PET-OMat-S (machine-learned potential) predicts that PtSiC [F-43m] has an E_f of 0.91 eV/atom.
r²SCAN gives SrLuCuS₃ [Cmcm, No. 63] (+3% biaxial strain in the (001) plane) a calculated minimum direct band gap of 1.806 eV.
PBEsol predicts that Mg₂CdZnS₄ [P4/mmm, No. 123] has a lowest zone-centre optic mode frequency (negative when imaginary) of -33.98 cm⁻¹.
WC predicts that Cd3GaN [Pm-3m] has a volume per atom of 18.8 Å3/atom.
PBEsol gives rock salt indium nitride (+2.4% biaxial strain in the (001) plane) a volume per atom of 12.8 Å3/atom. Measurements on unstrained InN (P63mc) find a volume of 15.39 Å³/atom (diffraction).
revPBE predicts that HfW2TiO8 [Cmm2] (-0.75% biaxial strain in the (001) plane) has a DOS near EF (about ±0.4 eV) of 0.478 states/eV per atom, an elastic strain energy of 1.539 meV/atom and a ⟨σ∥⟩ (tension positive) of -2.312 GPa.
rev-vdW-DF2 predicts that ReSSe [P3̄m1, No. 164] has a bulk modulus of 47 GPa.
PBE+D3(BJ) gives AlB₅As₆ [Amm2, No. 38] (at 2 GPa) a length of lattice vector a of 6.621 Å, a b of 3.442 Å, a c-axis length of 18.30 Å, a theoretical density of 4.226 g cm⁻³, an average distance from each atom to its closest neighbor of 1.975 Å and a shortest bond length from As to its first coordination sphere of 1.880 Å.
GFN1-xTB (tight binding) gives In₅ScN₆ [R3, No. 146] a bulk modulus of 79 GPa.
TPSS predicts that TaNbN₂ [Imm2, No. 44] (+3% biaxial strain in the (001) plane) has an elastic strain energy of 46.10 meV/atom and a ⟨σ∥⟩ (tension positive) of 21.24 GPa.
SevenNet-l3i5 (machine-learned potential) predicts that zinc blende cadmium sulfide (-3% biaxial strain in the (111) plane) has a volume per atom of 25.3 Å3/atom. Measurements on unstrained CdS (F-43m) find a volume of 24.81 Å³/atom (diffraction).
PBEsol predicts that Hf₃SiO₈ [P2/m, No. 10] (at 4 GPa) has a longest O bond length in the first coordination shell of 2.088 Å and a relative volume change of -1.639 %.